Sc2In2As3F3 (C2) / HSE / calculated band gap E$_{g}$ 0.87 eV
A-site-ordered perovskite YCr$_{4}$Cu$_{3}$O$_{12}$ / r²SCAN (remark: doubtful) / calculated band gap E$_{g}$ 0.00 eV
GeH$_{3}$BCl$_{5}$NSi (P2$_{1}$/m), at 3 GPa / rVV10 / calculated band gap E$_{g}$ 4.44 eV
CuAg5Sn2 (Pm) / GGA-PBEsol / calculated band gap E$_{g}$ 0.00 eV
MnCu$_{4}$S$_{5}$ (I$\bar{4}$) / optB86b-vdW / calculated band gap E$_{g}$ 0.00 eV
Cu$_{2}$CoO$_{3}$ (Pmmn) / GGA-PBEsol / calculated band gap E$_{g}$ 0.00 eV; vs expt.: Cu2CoO3 (Pmmn): band gap 1.34 eV (nanostructure, diffuse reflectance)
CuHg2GaS4 (C2) / r2SCAN0 / calculated band gap E$_{g}$ 1.86 eV
Ga$_{4}$NP$_{3}$ (P3m1), [1$\bar{1}$00] axis strained uniaxially by +1% / EV93 / calculated band gap E$_{g}$ 0.00 eV
lead tetragermanate (C2), [100] axis strained uniaxially by +2.4% / LAK / calculated band gap E$_{g}$ 4.26 eV
ZnPd$_{2}$Ag (Fm$\bar{3}$m) / GGA-PBEsol / calculated band gap E$_{g}$ 0.00 eV
K$_{3}$Nb$_{2}$S$_{11}$ (C2/c) / GGA-PBEsol / calculated band gap E$_{g}$ 1.40 eV
Mg2SSe (Fmmm) / HSE06@PBE / calculated band gap E$_{g}$ 3.04 eV
Fe$_{2}$Ni$_{12}$GaGe (I4/mmm) / GGA-PBEsol / calculated band gap E$_{g}$ 0.00 eV
AlGa4NP4 (R3m), -1.5% biaxial strain in the (0001) plane / rMS-RPBEl / calculated band gap E$_{g}$ 0.41 eV
C$_{2}$H$_{6}$Zn (P2$_{1}$/c), at 3 GPa / rVV10 / calculated band gap E$_{g}$ 4.07 eV
Cs$_{2}$RbFeF$_{6}$ (I4/m), NSP calculation / MGGAC / calculated band gap E$_{g}$ 0.00 eV
Fe3Ni (P2/m) / LDA (VWN) / calculated band gap E$_{g}$ 0.00 eV
Hf$_{3}$GaC (Cmcm) / HSE / calculated band gap E$_{g}$ 0.00 eV
Ga$_{4}$B$_{3}$N$_{6}$Sb (R3m) / r²SCAN / calculated band gap E$_{g}$ 0.00 eV
arsenic monosulfide (P$\bar{3}$m1) / LDA (remark: doubtful: the gap is so narrow that the bands may be crossed or inverted) / calculated band gap E$_{g}$ 0.07 eV; vs expt.: AsS (realgar, P21/c): optical gap 2.4 eV (photoconductivity)
SrCd$_{6}$Zn$_{4}$ (P$\bar{6}$m2) / HSE / calculated band gap E$_{g}$ 0.00 eV
InB$_{5}$AsSb$_{5}$ (P3m1) / GGA-PBEsol / calculated band gap E$_{g}$ 0.00 eV
La$_{3}$CoInS$_{7}$ (P6$_{3}$), magnetic ordering: ferromagnetic / HSE / calculated band gap E$_{g}$ 0.00 eV
Ag$_{7}$Cu (Cmmm) / HISS / calculated band gap E$_{g}$ 0.00 eV